DFT-PBEsol predicts that In<sub>2</sub>GeSiO<sub>7</sub> (Cm) (+2% biaxial strain in the (001) plane, other dimensions held) has an average nearest-neighbor distance ⟨d<sub>NN</sub>⟩ of 1.775 angstrom, a min. Si–1NN distance of 1.621 angstrom and a longest Si bond length in the first coordination shell of 1.664 angstrom.
PET-OMat-S (machine-learned potential) predicts that In3GaP4 (P-43m) (-1% biaxial strain in the (001) plane) has a mean atomic volume of 24.7 Å³ per atom.
Measurements on unstrained Na3SbS4 (I-43m) find a = 7.191 Å (powder XRD). DFT-PBEsol predicts that Na3SbS4 (I-43m) (+2% uniaxial strain along [111]) has a lattice parameter a of 7.108 angstrom, a theoretical density of 2.951 g cm⁻³, an average nearest-neighbor distance ⟨d<sub>NN</sub>⟩ of 2.555 angstrom, a min. Na–1NN distance of 2.885 angstrom, a longest Na bond length in the first coordination shell of 2.976 angstrom and a mean ε<sub>trans</sub> of -0.861 %.
DFT (LDA) predicts that h-BN (P63/mmc) (-3% uniaxial strain along [1-100]) has a strain energy of 22.40 meV per atom and a stress along the uniaxial loading direction (positive for tension) of -27.31 GPa.
hybrid DFT (HSE06) gives a 2D sheet of ordered HfSTe<sub>0.75</sub>Se<sub>0.25</sub> (on the lattice of Ti4S4Te3Se) a calculated band gap of 0.00 eV.
rVV10 gives SnF<sub>2</sub>Br<sub>2</sub> (Cmmm) (+2.4% biaxial strain in the (010) plane, other dimensions held) an electron band mass of 0.34 m0.
DFT-PBE gives BaSnTi2O6 (Amm2) a mean atomic volume of 13.5 Å³ per atom.
revPBE predicts that Sr3SnSe (P3m1) has a calculated band gap of 0.42 eV.
DFT (r2SCAN) predicts that HfZr<sub>2</sub>N<sub>3</sub> (P-3m1) (remark: doubtful: it includes the strain energy of another functional's geometry) has a ΔE relative to the P-6m2 configuration of 1.106 meV per atom.
SCAN predicts that PdCoSi4 (R-3m) (at 1.5 GPa) has an electronic density of states near the Fermi level (within about 0.2 eV) of 0.170 states/eV per atom.
DFT-PBEsol predicts that ordered W<sub>0.5</sub>Mo<sub>0.5</sub>RuCo<sub>2</sub> (Amm2) (+3% biaxial strain in the (001) plane) has an electronic density of states near the Fermi level (within about 0.2 eV) of 0.906 states/eV per atom, a strain energy of 38.66 meV per atom and an average in-plane stress (tensile positive) of 16.32 GPa.
DFT-PBE predicts that PbSrNb<sub>2</sub>O<sub>6</sub> (P4/mmm) (-2.4% biaxial strain in the (001) plane) has a mean atomic volume of 13.1 Å³ per atom.
PET-OMat-S (machine-learned potential) gives ordered Sr<sub>0.875</sub>Ca<sub>0.125</sub>TiO<sub>3</sub> (Pm-3m) (-0.5% biaxial strain in the (111) plane) a mean atomic volume of 12.1 Å³ per atom.
LAK gives CrNbS<sub>2</sub>O<sub>10</sub> (P4) a maximum local spin moment of 2.491 Bohr magnetons.
TPSS predicts that CdMnTe<sub>2</sub> (Pmmm) has a maximum local spin moment of 4.206 Bohr magnetons.
When GaAs (F-43m) at ambient pressure is measured, the volume is 22.59 Å³/atom (diffraction). GFN1-xTB (tight binding) gives GaAs (P6<sub>3</sub>/mmc) (at 8 GPa) a mean atomic volume of 17.9 Å³ per atom.
DFT-PBEsol gives a 2D sheet of ReSeTe a lattice parameter a of 3.230 angstrom, a b lattice parameter of 6.104 angstrom, an average nearest-neighbor distance ⟨d<sub>NN</sub>⟩ of 2.562 angstrom and a thickness excluding van der Waals radii of 3.656 angstrom.
DFT (LDA) predicts that a sheet of ZnCu2O3 has a work function Φ of 5.11 eV.
DFT-PBE gives TiCrN<sub>2</sub> (P4/mmm) (on the lattice of TiMoN2) an electronic density of states near the Fermi level (within about 0.2 eV) of 0.370 states/eV per atom, a Fermi velocity averaged over the Fermi surface of 5.195 10⁵ m/s, a spin polarization near the Fermi level of -11.83 % and a maximum local spin moment of 2.447 Bohr magnetons.
PBE+U predicts that VSeO<sub>4</sub> (P2<sub>1</sub>/c) has a mean atomic volume of 13.3 Å³ per atom.
DFT (r2SCAN) gives B33 CuZr (+1.5% biaxial strain in the (100) plane) a mean atomic volume of 17.6 Å³ per atom.
SCAN gives Li2NbBiO6 (R3) (R3 order with 50% unlike pairs) (remark: doubtful: it includes the strain energy of another functional's geometry) a formation energy of -1.86 eV/atom.
DFT-PBEsol gives NiCoB<sub>2</sub> (Pmn2<sub>1</sub>) a formation energy of -0.38 eV/atom.
DFT-PBE predicts that NbWV<sub>2</sub>O<sub>8</sub> (P2/m) has a mean atomic volume of 11.0 Å³ per atom.